We ran LDA on Heusler NbRu2Al and found that its cell parameter a is 6.091 Å, its crystallographic density Dx is 9.466 g/cm3, its nearest-neighbor distance averaged over all atoms is 2.637 Å and its minimum interatomic distance is 2.637 Å. Experimentally, it has a = 6.15 Å (295 K, powder X-ray diffraction).
When the (001) Br1 Na1 O3 surface [P2_13] (10.0 Å thick layer) is calculated with r2SCAN, the electron affinity (EA) is 2.09 eV.
When a sheet of Ge2SeTe [P21/m] (2 layers) is calculated with rev-vdW-DF2, the nearest-neighbor distance averaged over all atoms is 2.687 Å and the distance between the outermost atomic planes is 20.55 Å.
When a neutral Pt monovacancy in Ni2 Pt1 [Immm] (supercell of 27 atoms, under platinum-rich conditions) is calculated with PET-OMat-S (machine-learned potential), the formation energy is 1.84 eV.
When Ga1 In1 O3 [R3c] is calculated with RPBE (remark: doubtful: it includes the strain energy of another functional's geometry), the heat of formation is -1.45 eV/atom.
We ran r2SCAN on the (100) polar orthorhombic HfO2 surface [Pca2_1] (5.3 Å thick layer) (remark: doubtful: it includes the strain energy of another functional's geometry) and found that its surface formation energy is 1.47 J m⁻².
We ran revPBE on Nb1 W1 [Pm] and found that its DOS within ~0.4 eV of EF is 0.678 states/eV per atom.
We ran SevenNet-0 (machine-learned potential) on the (010) Ta1 Ti1 W2 surface [Cmm2] (4.5 Å thick layer) and found that its surface formation energy is 2.47 J m⁻².
We ran LDA on an O substitutional on N (site 2 of 2) in C1 N3 Ti8 [Cmmm] (on 1 of 6 sublattice sites) and found that its DOS within ~0.4 eV of EF is 0.530 states/eV per atom.
We ran LDA on a neutral Na monovacancy in Co1 F6 Fe1 Na2 [C2/m] (supercell of 30 atoms) and found that its total spin magnetic moment of the cell is 22 μB and its maximum local spin moment is 3.825 μB.
When the (100) Hf1 Se1 Si1 surface [P4/nmm] (8.9 Å thick layer) is calculated with HSE06, the calculated energy band gap is 0.00 eV.
When Au substituting for Ba in cubic BaSnO3 [Pm-3m] (25% Au) is calculated with PBE, the total spin magnetic moment of the cell is 1 μB and the maximum local spin moment is 0.448 μB.
We ran HSE06@PBE on a sheet of CaCdBr4 [P2/m] (1 layer) and found that its electron affinity (EA) is 3.65 eV.
We ran LDA on P substituting for Se in Mg2Cd2SeTe3 [Amm2] (1 in 4) (remark: doubtful: it includes the strain energy of another functional's geometry) and found that its substitution energy is 2.18 eV.
We ran LDA on the (0001) surface of hexagonal Na3P [P63/mmc] (8.8 Å film) and found that its calculated energy band gap is 0.68 eV.
We ran PET-OMat-S (machine-learned potential) on a neutral Al monovacancy in Al4 As1 P2 Sb1 [P-42m] (pure-element reservoirs, 32-atom supercell) and found that its formation energy is 3.35 eV.
We ran r2SCAN on Cd1 Mg4 O6 Zn1 [Pm] and found that its V/N is 10.0 Å³ per atom.
When the (001) As1 Na3 S4 surface [P-42_1c] (10.8 Å thick layer) is calculated with PBE, the IP is 5.98 eV.
We ran SevenNet-l3i5 (machine-learned potential) on Mn1 Ni1 Te2 [R-3m] and found that its V/N is 19.8 Å³ per atom.
When the (001) Pd1 Si1 surface [P2_13] (9.8 Å thick layer) is calculated with r2SCAN (remark: doubtful: it includes the strain energy of another functional's geometry), the surface formation energy is 0.64 J m⁻².
When a Ge substitutional on Al (site 1 of 3) in Al3 As1 N1 P1 [Imm2] (on 1 of 15 sublattice sites) is calculated with LDA, the substitution energy is 1.48 eV.
We ran r2SCAN on a Sn substitutional on In (site 3 of 3) in Al1 Ga2 In5 Sb8 [Amm2] (x_Sn = 20%) and found that its cell parameter a is 4.591 Å, its lattice parameter b is 18.13 Å, its c-axis lattice parameter is 12.82 Å, its average of the 4 shortest interatomic distances from the doping site is 2.877 Å and its ΔV_atom/V_atom is 1.763 %.
When As1 Au2 O8 Sb1 [C2] is calculated with PBE, the crystallographic density Dx is 5.598 g/cm3, the nearest-neighbor distance averaged over all atoms is 1.866 Å, the cell parameter a is 8.245 Å, the lattice parameter b is 6.965 Å, the c-axis lattice parameter is 7.469 Å and the ∠(a, c) of the conventional cell is 96.36 deg.
We ran PET-OMAD-S (machine-learned potential) on a neutral Se monovacancy in S1 Se1 W1 [P-3m1] (pure-element reservoirs, 24-atom supercell) (remark: doubtful: it includes the strain energy of another functional's geometry) and found that its formation energy is 2.94 eV.
When a thin film exposing the (110) face of C1 Ta1 (t ≈ 9 Å, outermost Ta atoms replaced with Hf) is calculated with PBEsol, the DOS within ~0.2 eV of EF is 0.367 states/eV per atom.
When a sheet of SnGeSe2 [Pmc21] (3 layers) is calculated with rev-vdW-DF2, the cleavage energy Ecl is 0.56 J m⁻².
When a Se substitutional on P in Ba1 Mn2 P2 [I4/mmm] (on 1 of 10 sublattice sites) is calculated with HSE06, the total spin magnetic moment of the cell is 29.61 μB and the maximum local spin moment is 3.292 μB.
When the (10-10) surface of NiPt [R-3m] (5.4 Å film) is calculated with LDA, the total magnetic moment per atom is 0.52 μ_B/atom.
When Al1 Ga2 In3 N6 [C2/m] is calculated with PBE, the V/N is 11.2 Å³ per atom.
We ran PBEsol on a Pb substitutional on Ga in Ga1 In1 O6 Sc2 [R3] (on 1 of 4 sublattice sites) and found that its cell parameter a is 5.353 Å, its c-axis lattice parameter is 14.26 Å, its average of the 6 shortest interatomic distances from the doping site is 2.308 Å and its ΔV_atom/V_atom is 3.180 %.
We ran PBEsol on the (100) surface of In3P2Sb [I-4m2] (8.6 Å film) and found that its nearest-neighbor distance averaged over all atoms is 2.580 Å, its film thickness measured between the outermost atomic centers is 7.163 Å and its minimum interatomic distance is 2.511 Å.
We ran rVV10 on VCr2Se2Te4 [C2/m] and found that its V/N is 24.8 Å³ per atom.